DFT results

At the PBEsol level, MnIrCoAl(1 1 0) surface (F-43m) (t_film = 10.3 Å) shows a density of states within about 0.2 eV of the Fermi energy of 0.854 states/eV per atom, an electron spin polarization in an energy window around EF of 35.79 % and a largest on-site spin moment of 3.277 Bohr magnetons. In the lab, PbS (Fm-3m) shows an electron affinity of 4.6 eV (300 K). According to HSEsol, PbS(11-20) surface (P63/mmc) (t_film = 4.1 Å) has an EA of 3.24 eV. At the r2SCAN level, a Bi atom occupying a W lattice site (site 1 of 4) in Nb2W2CN3 (P3m1) (dopant: Bi, 8.33%) shows a density of states within about 0.4 eV of the Fermi energy of 0.265 states/eV per atom. According to SevenNet-l3i5 (machine-learned potential), Pd4Au7 (P-1) has a lowest optical phonon frequency at Γ (imaginary shown as negative) of 49.43 1/cm. According to r2SCAN, Cs2PtF6(1 1 0) surface (Fm-3m) (t_film = 12.7 Å) has a surface energy of 0.17 J/m². According to PBEsol, the (11-20) surface of AgAuAl2O4 (P-6m2) (5.8 Å film) has a surface energy of 1.30 J/m². According to r2SCAN, Pt substituting for Pd in SrCa2Pd2 (P4/mbm) (1 in 12) has a density of states within about 0.4 eV of the Fermi energy of 0.402 states/eV per atom. According to PBEsol, Ti2TaIr (P4/mmm) has an elastic stiffness constant C13 of 147.6 GPa, an elastic stiffness constant C33 of 248.8 GPa, an elastic stiffness constant C44 of 115.5 GPa and a Poisson's ratio νH in the Hill approximation of 0.362. At the SOGGA level, As substituting for Te in Mg2Cd2S3Te (R3m) (1 in 4) (remark: doubtful: the moment doesn't fit the electron count, so bands are partly filled on this k-mesh) shows a calculated E_LUMO − E_HOMO of 0.000 eV. As measured, Fe2P2O7 (P21/c) has a volume of 11.11 Å³/atom (298 K, diffraction). At the PET-OMat-S (machine-learned potential) level, Fe2P2O7 (C2/m) (remark: doubtful: it relaxed to a cell whose proportions differ from the given one's by over 8%) shows an atomic volume of 11.5 Å³ per atom. At the PBEsol level, Sr2ZnSb2 (Ibam) shows an atomic volume of 30.9 Å³ per atom. At the OFR2 level, a neutral N vacancy (site 4 of 5) in Hf8CN7 (P2/m) (32-atom cell, from the pure elements) (remark: doubtful: it includes the strain energy of another functional's geometry) shows an E_f of 3.78 eV. According to r2SCAN, PtAu4 (I4/m) has an atomic volume of 17.0 Å³ per atom. According to SOGGA, Ta substituting for Ga in chalcopyrite CuGaS2 (I-42d) (1 in 8) has a ΔE_sub of 1.74 eV. At the LDA level, alpha-Al shows a density of states within about 0.2 eV of the Fermi energy of 0.405 states/eV per atom and a Fermi velocity averaged over the Fermi surface of 14.30 10⁵ m/s. According to HSE06, BaCaAuO2Cl (P2/m) has a Debye characteristic temperature from elastic data of 221.4 K.